Simulation summary

1. orthorhombic antimony triselenide, biaxially strained by -1% in the (100) plane: HSE06+D3 unit-cell parameter a 12.20 Å, unit-cell edge length b 3.924 Å, unit cell dimension c 11.43 Å, mass density 5.833 g/cm^3, average nearest-neighbor distance 2.625 Å, minimum first-shell coordination distance d_min of Se 2.584 Å [experimental value: Sb2Se3 (Pnma): a = 11.68 Å (300 K, on the paper's own axes); unstrained Sb2Se3 (orthorhombic, Pnma): density = 5.81 g/cm³ (298 K)]
2. ordered In0.5Al0.5Se (space group Cm): HSE unit-cell parameter a 6.362 Å, unit-cell edge length b 12.79 Å, unit cell dimension c 6.390 Å, mass density 4.385 g/cm^3, average nearest-neighbor distance 2.546 Å, interaxial angle β in the conventional cell 119.1 degrees
3. SnSr2S3 (space group C2/c): r²SCAN unit-cell parameter a 13.40 Å, unit-cell edge length b 6.033 Å, unit cell dimension c 8.462 Å, mass density 3.992 g/cm^3, average nearest-neighbor distance 2.864 Å, interaxial angle β in the conventional cell 108.4 degrees
4. CrRbF6 (space group R-3): r²SCAN (remark: doubtful) unit-cell parameter a 7.460 Å
5. GaAg2BO4 (space group I-4), biaxially strained by -0.75% in the (001) plane: HSE unit-cell parameter a 4.858 Å, unit cell dimension c 7.635 Å, mass density 6.640 g/cm^3, average nearest-neighbor distance 1.755 Å, minimum first-shell coordination distance d_min of Ag 2.351 Å, largest Ag–ligand distance in the first coordination shell 2.426 Å
6. InHf2N (space group P6_3/mmc), biaxially strained by +3% in the (11-20) plane: r²SCAN unit-cell parameter a 3.295 Å, unit cell dimension c 15.22 Å, mass density 11.55 g/cm^3, average nearest-neighbor distance 2.474 Å, minimum first-shell coordination distance d_min of Hf 2.247 Å, largest Hf–ligand distance in the first coordination shell 2.311 Å [experimental value: unstrained InHf2N (Cr2AlC type, P63/mmc): c = 14.74 Å]
7. CuHg2AlS4 (space group I-42m): r²SCAN unit-cell parameter a 5.537 Å, unit cell dimension c 11.43 Å, mass density 5.878 g/cm^3, average nearest-neighbor distance 2.354 Å, average distance from S to its 4 nearest neighbors 2.430 Å
8. ordered FeAl1.5Ga0.5 (space group C2), biaxially strained by +1% in the (001) plane: r²SCAN unit-cell parameter a 4.629 Å, unit-cell edge length b 7.812 Å, unit cell dimension c 4.812 Å, mass density 5.696 g/cm^3, average nearest-neighbor distance 2.480 Å, minimum first-shell coordination distance d_min of Ga 2.491 Å
9. Ge3C (space group R3m): r²SCAN unit-cell parameter a 3.628 Å, unit cell dimension c 18.12 Å, mass density 5.544 g/cm^3, average nearest-neighbor distance 2.122 Å, minimum first-shell coordination distance d_min of C 1.993 Å, largest C–ligand distance in the first coordination shell 2.177 Å
10. MgHgZn2Se4 (space group P-4m2): HSE unit-cell parameter a 4.150 Å, unit cell dimension c 11.82 Å, mass density 5.477 g/cm^3, average nearest-neighbor distance 2.517 Å, minimum first-shell coordination distance d_min of Mg 2.569 Å, largest Mg–ligand distance in the first coordination shell 2.569 Å
11. Al2Cu3Ag2 (space group C2/m), uniaxial strain ε = -2% along [001]: r²SCAN unit-cell parameter a 9.292 Å, unit-cell edge length b 3.012 Å, unit cell dimension c 6.996 Å, mass density 7.833 g/cm^3, average nearest-neighbor distance 2.547 Å, minimum first-shell coordination distance d_min of Al 2.538 Å
12. 4H-ZnS (space group P63mc), -1.2% uniaxial strain along [11-20]: r²SCAN unit-cell parameter a 3.811 Å, unit cell dimension c 12.49 Å, mass density 4.154 g/cm^3, average nearest-neighbor distance 2.327 Å, minimum first-shell coordination distance d_min of S 2.327 Å, largest S–ligand distance in the first coordination shell 2.336 Å [experimental value: unstrained ZnS (4H, P63mc): a = 3.82, c = 12.48 Å; unstrained ZnS (phase not stated): density = 4.09 g/cm³ (298 K, CVD)]
13. rock-salt tantalum carbide (space group Fm-3m), uniaxial strain ε = +3% along [111]: r²SCAN unit-cell parameter a 4.485 Å, mass density 14.22 g/cm^3, average nearest-neighbor distance 2.242 Å, minimum first-shell coordination distance d_min of C 2.242 Å, largest C–ligand distance in the first coordination shell 2.242 Å, ⟨ε_⊥⟩ -0.780 % [experimental value: unstrained TaC (Fm-3m): a = 4.455 Å, density = 14.3 g/cm³ (298 K)]
14. GaTaTiC (space group P-3m1), biaxially strained by -1.5% in the (0001) plane: r²SCAN unit-cell parameter a 3.040 Å, unit cell dimension c 13.62 Å, mass density 9.467 g/cm^3, average nearest-neighbor distance 2.296 Å, minimum first-shell coordination distance d_min of Ta 2.161 Å, largest Ta–ligand distance in the first coordination shell 2.161 Å
15. InCu5 (space group C2/m), biaxially strained by -1.5% in the (001) plane: r²SCAN unit-cell parameter a 4.488 Å, unit-cell edge length b 7.907 Å, unit cell dimension c 4.553 Å, mass density 9.333 g/cm^3, average nearest-neighbor distance 2.562 Å, minimum first-shell coordination distance d_min of Cu 2.521 Å
16. Pb2ZrTiO6 (PZT 50/50) (space group Cm): HSE unit-cell parameter a 5.969 Å, unit-cell edge length b 5.796 Å, unit cell dimension c 7.957 Å, mass density 7.835 g/cm^3, average nearest-neighbor distance 2.005 Å, interaxial angle β in the conventional cell 90.46 degrees
17. Zn3MgNa2Rb2As4 (space group Fmm2), 4.5 GPa: HSE unit-cell parameter a 8.356 Å, unit-cell edge length b 8.382 Å, unit cell dimension c 15.27 Å, mass density 4.577 g/cm^3, average nearest-neighbor distance 2.746 Å, minimum first-shell coordination distance d_min of Na 3.027 Å
18. Ge3Si11 (space group R3m), uniaxial strain ε = +0.8% along [1-100]: HSE unit-cell parameter a 3.901 Å, unit cell dimension c 66.44 Å, mass density 3.012 g/cm^3, average nearest-neighbor distance 2.365 Å, minimum first-shell coordination distance d_min of Ge 2.388 Å, largest Ge–ligand distance in the first coordination shell 2.407 Å
19. HfSeTe (space group P3m1): r2SCAN+D3(BJ) unit-cell parameter a 3.854 Å, unit cell dimension c 19.55 Å, mass density 7.626 g/cm^3, average nearest-neighbor distance 2.762 Å, minimum first-shell coordination distance d_min of Hf 2.667 Å, largest Hf–ligand distance in the first coordination shell 2.880 Å
20. hexagonal zirconium monoxide, uniaxial strain ε = +1.6% along [1-100]: r²SCAN unit-cell parameter a 5.344 Å, unit cell dimension c 3.179 Å, mass density 6.861 g/cm^3, average nearest-neighbor distance 2.187 Å, minimum first-shell coordination distance d_min of O 2.144 Å, largest O–ligand distance in the first coordination shell 2.274 Å
21. ordered Hg0.25Mg0.75Se (space group P-43m): r²SCAN unit-cell parameter a 6.003 Å, mass density 4.524 g/cm^3, average nearest-neighbor distance 2.587 Å, average distance from Se to its 4 nearest neighbors 2.600 Å
22. Pd3Al (space group Pm-3m): r²SCAN unit-cell parameter a 3.872 Å, mass density 9.905 g/cm^3, average nearest-neighbor distance 2.738 Å
23. Cu8NbTaTi2 (space group C2/m), biaxially strained by -1% in the (010) plane: r²SCAN unit-cell parameter a 8.400 Å, unit-cell edge length b 5.118 Å, unit cell dimension c 8.398 Å, mass density 9.325 g/cm^3, average nearest-neighbor distance 2.467 Å, minimum first-shell coordination distance d_min of Ta 2.559 Å
24. Ge3Si2C (space group I-4m2), biaxially strained by -0.5% in the (001) plane: r²SCAN unit-cell parameter a 3.678 Å, unit cell dimension c 15.87 Å, mass density 4.425 g/cm^3, average nearest-neighbor distance 2.233 Å, minimum first-shell coordination distance d_min of C 2.131 Å, largest C–ligand distance in the first coordination shell 2.131 Å
25. Ta2Ba3O8 (space group R-3m): r²SCAN unit-cell parameter a 6.074 Å, unit cell dimension c 21.34 Å, mass density 6.590 g/cm^3, average nearest-neighbor distance 2.031 Å
26. MnInCaF6 (space group P312): GGA-PBEsol unit-cell parameter a 5.662 Å
27. ZnBe3S3Se (space group P3m1): HSE unit-cell parameter a 3.576 Å, unit cell dimension c 11.83 Å, mass density 3.392 g/cm^3, average nearest-neighbor distance 2.152 Å
28. Sn2Cu2Ni (space group P-6m2): r²SCAN unit-cell parameter a 4.289 Å, unit cell dimension c 5.091 Å, mass density 8.667 g/cm^3, average nearest-neighbor distance 2.507 Å
29. ordered Si0.5Ge0.25Sn0.25 (space group P3m1), 1 GPa: r²SCAN unit-cell parameter a 4.036 Å, unit cell dimension c 6.732 Å, mass density 4.327 g/cm^3, average nearest-neighbor distance 2.443 Å, minimum first-shell coordination distance d_min of Ge 2.394 Å, largest Ge–ligand distance in the first coordination shell 2.551 Å
30. MoRuRhPt (space group Pmmm): r²SCAN unit-cell parameter a 3.776 Å, unit-cell edge length b 3.841 Å, unit cell dimension c 3.959 Å, mass density 14.31 g/cm^3, average nearest-neighbor distance 2.693 Å
31. Cd5SSe3Te (space group R3m): HSE unit-cell parameter a 4.364 Å, unit cell dimension c 53.56 Å, mass density 5.406 g/cm^3, average nearest-neighbor distance 2.645 Å, minimum first-shell coordination distance d_min of Cd 2.540 Å, largest Cd–ligand distance in the first coordination shell 2.831 Å
32. ZnHg2SeTe2 (space group Imm2), 6 GPa: r²SCAN unit-cell parameter a 4.271 Å, unit-cell edge length b 4.309 Å, unit cell dimension c 18.24 Å, mass density 7.923 g/cm^3, average nearest-neighbor distance 2.585 Å, minimum first-shell coordination distance d_min of Se 2.439 Å